DFT results

With PBE+D3(BJ), we obtain for HfPtS4 (P2/m) (-0.8% biaxial strain in the (001) plane) a volume of 19.6 Å3/atom.

With SevenNet-0 (machine-learned potential), we obtain for NiAgIn (P3m1) a volume of 16.5 Å3/atom.

With PET-OMat-S+D3(BJ) (machine-learned potential), we obtain for BiSbSeTe2 (Cm) a volume of 31.1 Å3/atom.

With DFT (PBE), we obtain for Cr3Si-type trimolybdenum silicide (-2% (110) biaxial strain) a volume of 14.4 Å3/atom. As measured, unstrained Mo3Si (Pm-3n) has a volume of 14.61 Å³/atom (diffraction).

Calculations on SnSSe (Cm) (-1% [010] uniaxial strain) with PBE+D3(BJ) yield a volume of 24.0 Å3/atom.

With DFT (LDA), we obtain for SnPbO2 (P4/nmm) a volume of 17.8 Å3/atom.

Calculations on NaVO2 (C2/m) (+2.4% (100) biaxial strain) with r2SCAN+rVV10 yield a volume of 10.5 Å3/atom.

With DFT (PBE), we obtain for Pb2Ga (I4/mmm) a volume of 28.3 Å3/atom.

With PET-OMAD-S+D3(BJ) (machine-learned potential), we obtain for ordered In0.75Al0.25P (P-4m2) a volume of 23.4 Å3/atom.

Calculations on titanium (Ti) (Im-3m) with CHGNet 0.3.0 (machine-learned potential) yield a volume of 17.5 Å3/atom. Experiment gives it a volume of 17.68 Å³/atom (298 K, diffraction).

Calculations on Pb2HfZrO6 (I4mm) (-2% (110) biaxial strain) with DFT (r2SCAN) yield a volume of 14.0 Å3/atom.

With DFT (PBE), we obtain for AuGe2 (Fm-3m) a volume of 20.9 Å3/atom.

With PET-OMAD-S+D3(BJ) (machine-learned potential), we obtain for PbCdI4 (P3m1) (+1.2% (0001) biaxial strain) a volume of 35.1 Å3/atom.

Calculations on H2CdSiO4 (Pm) with MACE-MPA-0 (machine-learned potential) yield a volume of 8.6 Å3/atom.

Calculations on ordered Ga0.5Al0.5As (P3m1) (+1% (0001) biaxial strain) with DFT (PBEsol) yield a volume of 23.3 Å3/atom.

With DFT (PBEsol), we obtain for orthorhombic kappa-gallium oxide a volume of 10.2 Å3/atom. Experiment gives Ga2O3 (C2/m) a volume of 10.44 Å³/atom (273 K, diffraction).